First-principles data

Within GGA-PBEsol, tetragonal TiSrO3 (space group P4mm) is found to have a mean electronic relative permittivity of 6.260. Experimentally, TiSrO3 (perovskite, Pm-3m) has an electronic permittivity of 5.2.

Within GGA-PBEsol, monoclinic Ni2Pt2SiGe3 (space group Pm) ((001) plane strained biaxially by +3%, remaining dimensions unchanged) is found to have a mean distance to the nearest neighbour of 2.400 Å, a shortest distance from Ge to its first shell of neighbours of 2.353 Å and a longest distance from Ge to its first shell of neighbours of 2.899 Å.

Sr2MnNiO6 (space group P4/mmm) was studied in SevenNet-l3i5 (machine-learned potential), where its lowest optical phonon at the zone centre (negative if imaginary) equals 94.94 cm⁻¹.

trigonal OsPbPAs (space group P3m1) was studied in GGA-PBE, where its density of states within about 0.2 eV of the Fermi level equals 0.665 states/eV per atom, its mean Fermi velocity equals 4.365 10⁵ m/s, its elastic constant C11 equals 70.94 GPa, its elastic constant C12 equals 68.11 GPa, its elastic constant C13 equals 16.97 GPa and its elastic constant C33 equals 35.02 GPa.

A sheet of WMoO6 was studied in LDA+U (remark: doubtful), where its electron affinity equals 7.66 eV.

Within MACE-MPA-0+D3(BJ) (machine-learned potential), TiSiO4 (space group P2) (remark: without LO-TO splitting) is found to have a top optical phonon of 1097 cm-1.

Within AM05, InPbSi (space group P63/mmc) is found to have a density of states within about 0.2 eV of the Fermi level of 0.543 states/eV per atom.

Within PBEsol+D3, orthorhombic BPTe4 (space group I222) is found to have a density of states within about 0.2 eV of the Fermi level of 0.296 states/eV per atom.

Within PET-OMat-S (machine-learned potential), rhombohedral Pb2AuNiMn2 (space group R3m) is found to have an energy of formation of 0.16 eV/atom.

InVP2Br2 (space group P-6m2) (+1% biaxial strain in the (0001) plane, other dimensions held) was studied in PBE+D3(BJ), where its density of states within about 0.2 eV of the Fermi level equals 0.597 states/eV per atom, its energy relative to the unstrained cell equals 1.643 meV/atom and its mean in-plane stress, positive in tension equals 1.214 GPa.

Within GGA-PBE, Ca2TiSiO6 (space group P4/mmm) (P4/mmm order with 33% unlike pairs) is found to have a density of 3.944 g/cm³ and a mean distance to the nearest neighbour of 1.980 Å.

hexagonal Be (space group P63/mmc) was studied in GGA-PBE, where its density of states within about 0.2 eV of the Fermi level equals 0.059 states/eV per atom.

hexagonal WS2 (space group P63/mmc) ((0001) plane strained biaxially by +3.6%, remaining dimensions unchanged) was studied in DFT-LDA, where its energy relative to the unstrained cell equals 39.65 meV/atom and its mean in-plane stress, positive in tension equals 10.04 GPa.

Within PBE+D3(BJ), trigonal MoWSSe3 (space group P3m1) is found to have a hole mass (harmonic mean over directions) of 0.841 m_e.

tetragonal Ru2SnPb3O9 (space group P4/mmm) (+3% biaxial strain parallel to (001)) was studied in GGA-PBEsol, where its volume equals 13.2 Å³/atom.

Within WC, tetragonal MoHg2O4 (space group I4/mmm) is found to have a calculated band gap of 0.00 eV.

monoclinic Ti2SiGe (space group P2/m) was studied in PET-OMat-S (machine-learned potential), where its lowest optical phonon at the zone centre (negative if imaginary) equals 96.79 cm⁻¹.

trigonal AlGaAsSb (space group P3m1) was studied in DFT-LDA, where its elastic constant C33 equals 135.3 GPa, its elastic constant C44 equals 28.11 GPa and its hole mass (harmonic mean over directions) equals 0.139 m_e.

Within r2SCAN+rVV10, AgBiSe2 (space group P4/mmm) (remark: doubtful: it includes the strain energy of another functional's geometry) is found to have an energy of formation of -0.23 eV/atom. When AgBiSe2 (P-3m1) is measured, the formation enthalpy is -94.1 kJ/mol (298 K, EMF).

famatinite-type Cu3AsSe4 ([100] axis strained uniaxially by +3%) was studied in PET-MAD-S 1.6 (machine-learned potential), where its energy relative to the unstrained cell equals 2.842 meV/atom and its uniaxial stress, positive in tension equals 1.380 GPa.

Within GGA-PBE, tetragonal AgScC2 (space group P4/nmm) is found to have a volume of 13.0 Å³/atom.

Within GFN1-xTB (tight binding), orthorhombic Ti4CN3 (space group Pmmm) is found to have a shear modulus (Hill average) of 112.2 GPa and a Young's modulus (Hill average) of 291.5 GPa.

Within r²SCAN, cubic HgPt3 (space group Pm-3m) (-0.8% biaxial strain parallel to (111)) is found to have a lowest optical phonon at the zone centre (negative if imaginary) of 95.97 cm⁻¹.

tetragonal CdBa2TeS6 (space group I4/m) (at 4.5 GPa) was studied in vdW-DF-cx, where its density of states within about 0.2 eV of the Fermi level equals 0.200 states/eV per atom.

Within GGA-PBE, hexagonal Mn3Sc2Si (space group P63/mmc) is found to have a largest spin moment on one atom of 0.000 μB.

SrCN2 (space group R-3m) (on the lattice of CaCN2) was studied in GGA-PBE, where its calculated smallest direct gap equals 4.134 eV.

orthorhombic TaTiSiGe (space group Pmm2) ([010] axis strained uniaxially by -2%) was studied in r2SCAN+rVV10, where its density of states within about 0.2 eV of the Fermi level equals 0.441 states/eV per atom.

Within GGA-PBEsol, Pt2SiO4 (space group Fd-3m) is found to have a density of 10.12 g/cm³, a mean distance to the nearest neighbour of 1.835 Å, a lattice constant a of 8.585 Å and a mean distance from the Pt site to its 6 nearest neighbours of 2.265 Å.

wurtzite CdSe was studied in PET-MAD-S 1.6+D3(BJ) (machine-learned potential), where its volume equals 28.3 Å³/atom. In experiments on it, the volume is 28.05 Å³/atom (diffraction).

Within PET-OMat-S (machine-learned potential), hexagonal CuAgCo2 (space group P-6m2) is found to have a bulk modulus of 143 GPa.

Within HSE06@PBE, monoclinic Sr2SeSO2 (space group Cc) (+3% biaxial strain parallel to (001)) is found to have a calculated smallest direct gap of 2.572 eV.

Within r²SCAN, Nb2W5 (space group C2/m) (-1% uniaxial strain along [100]) is found to have a volume of 16.3 Å³/atom.